AlZnSbTe in R3m
functional: phonons at Γ and the response to a field (r²SCAN+rVV10)
low-frequency dielectric constant used as input to AMSET: 11.1
polar phonon effective energy ħω_eff: 29 meV

diopside (MgCaSi2O6), (1 1 0) face
functional: DFT-r2SCAN
E_vac − E_VBM: 7.34 eV

Rh6PrGe4 in P-6m2
functional: DFT-r2SCAN
V/N: 15.7 A^3/atom

BeCu2SiTe4 in I-4
functional: DFT-r2SCAN
electronic contribution to the dielectric constant from r2SCAN: 10.47

Cu2Ga2TeSe3 in C2
functional: AMSET without the carriers' screening of phonons (r²SCAN's bands fitted to HSE06's, with spin-orbit coupling)
fraction of hole scattering due to polar phonons in the pure crystal at 900 K: 93 %
ratio of the maximum p-type power factor along the best axis to the worst-axis power factor at the same carrier concentration (AMSET, 900 K): 1.1
AMSET best-axis power factor S²σ at optimal hole doping at 900 K: 32.8 μW/(cm K²)
AMSET electrical conductivity at 900 K for a hole concentration of 10¹⁹ cm⁻³: 32 S/cm
hole drift mobility μ computed using AMSET at a carrier density of 10¹⁹ cm⁻³ and 900 K: 20 cm² V⁻¹ s⁻¹

CuDy3SiS7 in P63
functional: r²SCAN+rVV10
V/N: 19.7 A^3/atom

Mo2Gd2O7 in I41/a
functional: r²SCAN+U
bulk modulus: 194 GPa
experimental value: Mo2Gd2O7 (Fd-3m): bulk modulus 151.8 GPa (powder, 295 K, synchrotron XRD in a diamond anvil cell)

AlInSb2 in P-4m2
functional: HSEsol
calculated energy gap: 1.31 eV

InZnBa in Pnma, spin-orbit: if heavy
functional: isotropic Eliashberg theory in r²SCAN
isotropic Eliashberg Tc: 3.2 K

SnTe in Pnma
functional: HSE06+D3
calculated Eg^dir: 0.79 eV
density ρ: 6.92 g/cm3
energy above the convex hull of competing phases: 6 meV per atom
experimental value: SnTe (Fm-3m): density 6.45 g/cm³ (298 K); SnTe (NaCl type, Fm-3m): band gap 0.18 eV (at L)

monoclinic VAg3O4, temperature: 900, carriers: electrons, doping: 19
functional: AMSET, without screening, in r²SCAN with spin-orbit coupling
AMSET electron drift mobility at T = 900 K: 2 cm² V⁻¹ s⁻¹
n-type Seebeck coefficient S (10¹⁹ cm⁻³, 900 K, AMSET): -529 uV/K
AMSET power factor at 900 K and optimal electron doping: 5.3 μW/(cm K²)

AlFe3Sc2 in P63/mmc
functional: DFT-PBEsol
phonon-limited current spin polarization P, maximized over direction: 0.00 %
magnitude of the mean phonon-limited current spin polarization: 0.00 %
smallest principal value of the phonon-limited resistivity tensor at room temperature: 106.84 uOhm cm